trigonal Bi2Ba3TeO9 (P-3c1) | HSE06 | cell length a 6.199 Å | lattice parameter c 14.806 Å; vs lab value: a = 6.183, c = 14.864 Å (diffraction)
inverse spinel Fe2MgO4 (Imma) | optB88-vdW (remark: the same as without the splitting, since it is a metal in optB88-vdW) | highest phonon frequency as q → 0 including the nonanalytic term 617 cm^-1
cubic HgTe (F-43m) | PBE | ωTO(Γ) 96.5 cm^-1; vs lab value: zone-centre TO phonon = 14.6 meV (zincblende, 4 K)
monoclinic AlI3 (P21/c) | optB86b-vdW | average volume per atom 40.6 Å³/atom; vs lab value: volume = 41.17 Å³/atom (diffraction)